With r²SCAN, we obtain for orthorhombic Al2 P2 S1 Zn1 [Imm2] a volume of 20.2 A^3/atom. Calculations on triclinic Ag1 Ga7 Gd8 O24 [P1] with r²SCAN yield a volume of 11.5 A^3/atom. With r²SCAN, we obtain for orthorhombic Al2 Ba3 P4 [Pnma] a volume of 27.4 A^3/atom. Calculations on tetragonal C4 Pa1 Th3 [P4/mmm] with r2SCAN+rVV10 yield a volume of 18.5 A^3/atom. Calculations on NiTiF8 [Pmmn] with r2SCAN+rVV10 yield a volume of 11.4 A^3/atom. With r2SCAN+U, we obtain for orthorhombic dysprosium ferrite [Pnma] a volume of 11.2 A^3/atom. Measurements on it find a volume of 11.31 Å³/atom (293 K, diffraction). With r²SCAN, we obtain for CaPt8Cu18Ag4Zn [P4/mmm] a volume of 13.6 A^3/atom. With r²SCAN, we obtain for tetragonal ditin(II) oxide sulfate [P-42_1c] a volume of 16.9 A^3/atom.